Calculated properties

In experiments on C (graphene monolayer, P63/mmc), the work function is 4.4 eV (monolayer, UPS). At the DFT (PBEsol) level, a free-standing 2D crystal of rhombohedral graphite (C) [R-3m] (number of layers: 3) shows a work function Φ of 4.37 eV.

According to LAK, TaCo<sub>2</sub>Al [P4/mmm] (remark: doubtful: it includes the strain energy of another functional's geometry) has an E<sub>form</sub> of -0.14 eV atom⁻¹.

Experiment gives BaFe2S3 (Cmcm) a volume of 21.70 Å³/atom (diffraction). At the PET-OMat-S (machine-learned potential) level, BaFe2S3 [Cmcm] shows a volume of 21.0 Å³ per atom.

At the r²SCAN+SOC level, Pt4Si3Ge [Pm] (remark: doubtful: it includes the strain energy of another functional's geometry) shows an E<sub>form</sub> of -0.60 eV atom⁻¹.